DFT results

Formula; Space group; System; Method; Computed E_gap with SO coupling [eV]; observed
Cu2GaS2Br; I-4m2; gap: HSE06, wavelength: 589, thickness: 500; HSE06, changed by as much as spin-orbit coupling changes PBE's; 1.66; -
CsZnAs; P63/mmc, no. 194; temperature: 300, carriers: electrons, doping: 19; r2SCAN's bands with HSE06's correction to the gap (with spin-orbit coupling); 1.04; -
LiPbBr3; Pnma, no. 62; gap: HSE06, wavelength: 589, thickness: 500; HSE06, changed by as much as spin-orbit coupling changes PBE's; 3.45; -
Cs2KBiBr6; I4/m; gap: HSE06, wavelength: 805, thickness: 500; HSE06, changed by as much as spin-orbit coupling changes PBE's; 3.50; -
wolframite-type gallium tantalate; P2/c, no. 13; -; HSEsol; 5.22; band gap 4.61 eV (powder, diffuse reflectance)